According to PBE, Na2GeTeO6 [R3] has a volume of 12.6 Å³ per atom. Experimentally, Na2GeTeO6 (P-31c) has a volume of 11.96 Å³/atom (diffraction).

At the r²SCAN+U level, Mn2FeNbO6 [R3, rhombohedral] shows a volume of 11.2 Å³ per atom.

At the r2SCAN level, CaIn2S4 [R-3m, rhombohedral] shows a volume of 26.2 Å³ per atom. Measurements on CaIn2S4 (Fd-3m) find a volume of 22.33 Å³/atom (diffraction).

At the r²SCAN+U level, MnO2 [P-3, trigonal] shows a volume of 9.8 Å³ per atom. As measured, MnO2 (P42/mnm) has a volume of 9.21 Å³/atom (diffraction).

According to r2SCAN, Na2AgF4 [P21/c] has a volume of 14.5 Å³ per atom.

According to PBE, LaRhZn2 [Cmcm, orthorhombic] has a volume of 19.9 Å³ per atom.

According to r²SCAN+rVV10, sulvanite-type Cu3NbTe4 has a volume of 25.7 Å³ per atom.

According to r2SCAN, UReCN [Pnma, orthorhombic] has a volume of 12.3 Å³ per atom.

According to r²SCAN+rVV10, BaBiO2Cl [P-4m2, tetragonal] has a volume of 21.7 Å³ per atom.

According to r²SCAN+rVV10, Mg7Bi [Fm-3m] has a volume of 23.3 Å³ per atom.

According to r2SCAN, BaO [P6_3/mmc, hexagonal] has a volume of 24.9 Å³ per atom.

According to r2SCAN, MnRhO4 [Cmmm] has a volume of 9.8 Å³ per atom.

At the PBE level, tetragonal YC2 [I4/mmm] shows a volume of 14.0 Å³ per atom. Measurements on it find a volume of 13.95 Å³/atom (diffraction).

According to r2SCAN, BaCa2F6 [C2/c, monoclinic] has a volume of 15.4 Å³ per atom.

At the HSE06 level, CaSiF6 [R-3, rhombohedral] shows a volume of 15.2 Å³ per atom.

At the r²SCAN+rVV10 level, RbMn3CrO8 [R-3m, rhombohedral] shows a volume of 14.7 Å³ per atom.

According to r2SCAN, Na3Bi5O12 [Pm] has a volume of 13.9 Å³ per atom.

According to r²SCAN+U, CaNi(TeO3)2 [P-1, triclinic] has a volume of 15.8 Å³ per atom.

At the r²SCAN+rVV10 level, LuO(SH) [P4/nmm, tetragonal] shows a volume of 14.7 Å³ per atom.

According to r2SCAN, KNiCoS2 [I-4m2, tetragonal] has a volume of 18.4 Å³ per atom.

According to r2SCAN, Li5In4 [P-3m1, trigonal] has a volume of 19.3 Å³ per atom.

According to r²SCAN+rVV10, Mn(OH)Cl [P6_3mc, hexagonal] has a volume of 13.2 Å³ per atom.

According to r²SCAN+rVV10, Cs2CaSc2S5 [R3m] has a volume of 25.3 Å³ per atom.

According to HSE06, LiLu2NbO6 [P-1, triclinic] has a volume of 12.3 Å³ per atom.

At the r²SCAN+rVV10 level, RbTl2IBr2 [P-3m1] shows a volume of 39.3 Å³ per atom.

At the r²SCAN+rVV10 level, L12 Pd3Au [Pm-3m, cubic] shows a volume of 15.3 Å³ per atom.

According to r2SCAN, LaIr2B2 [Fddd, orthorhombic] has a volume of 15.3 Å³ per atom.

At the HSE06 level, KCuZrTe3 [Cmcm, orthorhombic] shows a volume of 30.1 Å³ per atom.

According to r2SCAN, PdSn [Pnma] (no spin) has a volume of 19.5 Å³ per atom. Experiment gives PdSn (Pnma) a volume of 18.74 Å³/atom (diffraction).

At the r²SCAN+rVV10 level, RbCu2F5 [C2/c] shows a volume of 14.1 Å³ per atom.

At the rev-vdW-DF2 level, SCl6 [R3m, rhombohedral] shows a volume of 34.0 Å³ per atom.

According to r2SCAN, VCrH4 [P4/mmm, tetragonal] has a volume of 6.4 Å³ per atom.